β-HGaO2 (Pmn21); DFT-LDA; volume: 7.6 Å³/atom [experiment: HGaO2 (Pnma): volume = 8.22 Å³/atom (293 K, diffraction)]
Ta2MoCN2 (Amm2); r²SCAN; volume: 11.3 Å³/atom
Lu3TiN4 (Pm-3m); GGA-PBEsol; volume: 12.1 Å³/atom
ordered Zr0.75Hf0.25N (#65); GGA-PBE; volume: 12.0 Å³/atom
L1₁-ordered PtCu, +3% (0001) biaxial strain; GGA-PBEsol; volume: 13.9 Å³/atom
ScAlN2 (R-3m), -1.6% biaxial strain in the (0001) plane; GGA-PBEsol; volume: 9.5 Å³/atom
2H-SiC (P63mc), at 10 GPa; GFN1-xTB (tight binding); volume: 10.8 Å³/atom [experiment: SiC (P63mc) at ambient pressure: volume = 10.34 Å³/atom (diffraction)]
rock-salt BaS, -1.6% (110) biaxial strain; GGA-PBEsol; volume: 31.2 Å³/atom [experiment: unstrained BaS (Fm-3m): volume = 32.58 Å³/atom (diffraction)]